Computed values

compound	symmetry	case	experiment	theory	remark	result
AlScN2	P3m1	-	-	LDA+SOC	-	calculated Eg 3.1 eV
HgZn3STe3	P3m1	-	-	PET-OMat-S (machine-learned potential)	without LO-TO splitting	ω_max(Γ) 286 cm⁻¹
NbTa3C4	Cmmm	uniaxially strained by -2% along [010]	-	GGA-PBE	-	calculated Eg 0.0 eV
Sn2TiSe6	R-3	biaxially strained by -1.5% in the (0001) plane	-	PBE+D3(BJ)	-	out-of-plane strain normal to (0001) 1.956 %
NaCl-type NaH	-	-	highest zone-centre phonon 500.3 cm⁻¹ (powder, zone-centre TO phonon)	revPBE	without LO-TO splitting	ω_max(Γ) 450 cm⁻¹
Ni6Eu3Li2	Im-3m	-	-	PBE+U	-	max. atomic spin moment ms 6.800 μ_B
α-NiS	P63/mmc	on the lattice of NiAs	-	r²SCAN+rVV10	-	magnetic moment per atom 0.4 μ_B/atom
Ta6AgAl	Pm-3	+1.5% biaxial strain in the (001) plane	-	LDA	-	V/N 17 Å³/atom
Bi3Te2Se	P3m1	biaxially strained by -1% in the (0001) plane	-	GFN1-xTB (tight binding)	-	V/N 29 Å³/atom
SnTi3	Pm-3m	uniaxially strained by +0.75% along [001]	-	GGA-PBE	-	minimum optical phonon frequency ω_min at the Γ point (imaginary modes negative) 152.7 cm⁻¹
Hf2ScKO6	Amm2	under 5 GPa pressure	-	AM05	doubtful	electron effective mass 2.45 m₀
RhCo3	P-6m2	-	-	GGA-PBE	-	V/N 12 Å³/atom
Ti3SrBa2O9	Cmmm	-	-	GGA-PBE	-	formation enthalpy -3.1 eV per atom
AlB2N3	Cmc21	ε_biax = +1.6% in the (010) plane, all other strains zero	-	r²SCAN	-	calculated Eg 5.2 eV
zinc-blende CdTe	F-43m	uniaxially strained by -1% along [111]	unstrained CdTe (zinc blende, F-43m): a = 6.482 Å; unstrained CdTe (zincblende, F-43m): density 5.87 g/cm³	GGA-PBEsol	-	unit-cell parameter a 6.485 Å; density 5.847 g/cm3; average nearest-neighbour interatomic distance 2.804 Å; minimum distance from Te to its nearest neighbors 2.804 Å; longest Te–X distance (X = first-shell neighbor) 2.809 Å; mean lateral strain ε_lat 0.298 %
In4BP4As	Imm2	-	-	MACE-MPA-0 (machine-learned potential)	without LO-TO splitting	ω_max(Γ) 424 cm⁻¹
Na2K2H4SeS3	Cm	shear strain of +4.5% between the [100] and [010] directions	-	r²SCAN	-	electron effective mass 0.37 m₀
Al2LuYO6	R3	-	-	r²SCAN	-	unit-cell parameter a 5.306 Å; unit-cell parameter c 13.74 Å; density 6.156 g/cm3; average nearest-neighbour interatomic distance 1.995 Å
VW2TaO8	Cmm2	-	-	r²SCAN	-	DOS near EF (about ±0.4 eV) 0.363 states/eV per atom
orthorhombic MgSiN2	Pna21	-	-	PBE+D3(BJ)	-	formation enthalpy -1.3 eV per atom
Al4NP2Sb	P-4m2	-	-	r²SCAN	-	formation enthalpy -0.5 eV per atom
Sn4Pd10CoMn5	R-3m	-	-	GGA-PBE	-	unit-cell parameter a 4.494 Å; unit-cell parameter c 55.38 Å
HfNiSi4	R-3m	-	-	MACE-MPA-0 (machine-learned potential)	without LO-TO splitting	ω_max(Γ) 375 cm⁻¹
ZrMg4SiO8	C2/m	-	-	MACE-MPA-0 (machine-learned potential)	-	V/N 11 Å³/atom
Co3S4	Fd-3m	+2.25% biaxial strain in the (001) plane	-	r²SCAN	-	DOS near EF (about ±0.4 eV) 0.640 states/eV per atom; elastic strain energy 6.673 meV per atom; mean biaxial stress (tension positive) 3.210 GPa
Cs2Ni3P2I2	Fmm2	-0.5% biaxial strain in the (100) plane	-	GGA-PBEsol	-	elastic strain energy 0.172 meV per atom; mean biaxial stress (tension positive) -0.147 GPa
NbWCN	Cm	-	-	LDA	-	V/N 10 Å³/atom
TaLiO3	Pnma	-	TaLiO3 (rhombohedral, R3c): formation enthalpy -1416 kJ/mol (powder, 298 K, oxide melt solution calorimetry with thermochemical cycle)	GGA-PBE	-	formation enthalpy -2.6 eV per atom
SnO	-	atomically thin sheet, +4% uniaxial strain along the shortest lattice vector	-	LDA	-	calculated Eg 2.9 eV
IrPt3Ge4	Pm	-	-	PBE+SOC	doubtful: it includes the strain energy of another functional's geometry	formation enthalpy -0.4 eV per atom
Mg3S2Se	P-3m1	biaxially strained by -1% in the (11-20) plane	-	PET-MAD-S 1.6 (machine-learned potential)	-	elastic strain energy 1.879 meV per atom; mean biaxial stress (tension positive) -1.647 GPa
SnGeSb4Se8	-	atomically thin sheet	-	LDA	-	hole eff. mass (directional harmonic avg.) 0.839 m₀